Calculated properties

Q: What does r2SCAN give for the neutral point defect C_Si (next to 3 C) in Si₅C₃ (space group P1) (supercell size: 32 atoms)?
A: The density of states within about 0.4 eV of the Fermi level is 0.105 states/eV per atom.

Task: estimate the PBE+D3(BJ) result for a sheet of ZrHfSSe₃ (space group Pm) (1 layer thick).
Answer: energy of formation -1.32 eV/atom

Q: What does r2SCAN give for the (112̄0) PbFCl surface (space group P6₃/mmc) (4.3 Å thick film)?
A: The mean distance to the nearest neighbour is 2.448 Å, the distance between the film's outermost nuclei is 2.309 Å and the shortest distance between two atoms is 2.256 Å.

Task: estimate the PBEsol result for the point defect B_Ge (site 5 of 6) in ordered Ge₁.₅Si₁.₅C (space group Pmm2) (x_B = 16.7%) (remark: doubtful: the average over energy may be far from the value at the Fermi level itself, and can even change the other way).
Answer: density of states within about 0.4 eV of the Fermi level 0.160 states/eV per atom

Q: What does PBEsol give for the (110) AlCo₂Ta surface (space group P4/mmm) (3.9 Å thick film)?
A: The work function is 4.41 eV.

Task: estimate the PBE result for C40 tungsten silicide.
Answer: lattice constant a 4.614 Å and lattice constant c 6.645 Å
Experiment gives it a = 4.614, c = 6.414 Å (hexagonal).

Q: What does r2SCAN give for the (112̄0) CdMgSTe surface (space group R3m) (8.6 Å thick film)?
A: The ionization energy is 6.07 eV.

Q: What does MACE-MPA-0 (machine-learned potential) give for a neutral In vacancy in ZnCdIn4O8 (space group F-43m) (28-atom cell, from the pure elements)?
A: The defect formation energy is 7.78 eV.

Task: estimate the SevenNet-l3i5 (machine-learned potential) result for a neutral As interstitial in TaSiAs (space group P4/nmm) (24-atom cell, from the pure elements).
Answer: defect formation energy 3.98 eV

Q: What does PET-OMat-S (machine-learned potential) give for the neutral point defect Si_Pt (next to 2 Ge and 4 Si) in ordered PtGe₀.₅Si₀.₅ (space group Pmma) (vs. pure elements, 32 atoms/cell)?
A: The defect formation energy is 2.79 eV.

Task: estimate the r2SCAN result for a neutral Si vacancy (next to 4 Si) in SnSi3 (space group Pmn21) (32-atom cell, Sn-rich).
Answer: defect formation energy 2.22 eV

Q: What does PW91 give for Ni (space group Fm-3m)?
A: The density of states within about 0.4 eV of the Fermi level is 1.508 states/eV per atom, the spin polarisation near the Fermi level is -63.96 % and the largest spin moment on one atom is 0.623 μB.
As measured, it has an ordered moment of 0.62 μB (for Ni, neutron scattering).

Q: What does PET-MAD-S 1.6 (machine-learned potential) give for the (010) ordered NbAs₀.₅P₀.₅ surface (space group Imm2) (6.9 Å thick film)?
A: The surface energy is 2.50 J/m2.

Task: estimate the PBE+D3(BJ) result for the (100) BeLiP surface (space group P4/nmm) (3.6 Å thick film).
Answer: ionization energy 4.10 eV

Q: What does PBEsol give for the (110) CsCl-type MgAu surface (18.4 Å thick film)?
A: The work function is 4.14 eV.

Task: estimate the HSE06 result for GaKCs₂Cl₆ (space group F4̄3m).
Answer: theoretical band gap 5.27 eV